MgZnTe2 [P-4m2] (-1.5% biaxial strain in the (001) plane) was studied in DFT (PBEsol), where its lattice strain Δd/d<sub>0</sub> of the (001) planes equals 1.733 %.
hcp Sc [P6<sub>3</sub>/mmc] (-1.5% [0001] uniaxial strain) was studied in PET-OMAD-S (machine-learned potential), where its volume per atom equals 23 Å3/atom. In the lab, unstrained Sc (P63/mmc) shows a volume of 24.81 Å³/atom (diffraction).
Be<sub>4</sub>Te<sub>3</sub>Se [P-43m] was studied in PET-OMAD-S+D3(BJ) (machine-learned potential), where its formation energy referenced to the F-43m phases of BeTe and BeSe equals 26.67 meV per atom.
Within DFT (PBE), TiZr2NbN4 [P-6m2] is found to have a N(E) within ~0.2 eV of E<sub>F</sub> of 0.409 states/eV per atom.
CsAu [Pm-3m] was studied in AM05, where its computed energy gap equals 0.8 eV. In the lab, CsAu (Pm-3m) shows an optical gap of 2.6 eV (CsCl type, 298 K).
Within DFT (PBEsol), Ga<sub>2</sub>SbP<sub>3</sub> [I-4m2] (in the unit cell of Ga<sub>2</sub>AlP<sub>3</sub>) is found to have a N(E) within ~0.2 eV of E<sub>F</sub> of 0.477 states/eV per atom.
Within HSE06@PBE, Be2C [Fm-3m] (-3% biaxial strain in the (001) plane) is found to have a computed energy gap of 1.7 eV.
Within DFT (PBE), cubic ReO<sub>3</sub> (under 20 GPa pressure) is found to have a lowest Γ-point phonon frequency excluding acoustic modes (imaginary reported as negative) of 373.0 1/cm.
Within HSE06@PBE, BeHgZnTe<sub>3</sub> [P3m1] is found to have a computed energy gap of 1.4 eV.
Within DFT (PBE), TiMoC [I4<sub>1</sub>md] is found to have a volume per atom of 13 Å3/atom.
2H-SnS2 [P-3m1] (+1% biaxial strain in the (0001) plane, other dimensions held) was studied in DFT-LDA, where its lowest Γ-point phonon frequency excluding acoustic modes (imaginary reported as negative) equals 200.1 1/cm.
hcp Y [P6<sub>3</sub>/mmc] was studied in r2SCAN meta-GGA (remark: doubtful), where its 300 K lattice-scattering resistivity along c equals 36.93 μΩ cm. As measured, it has a resistivity of 35 μΩ cm (hexagonal, along c).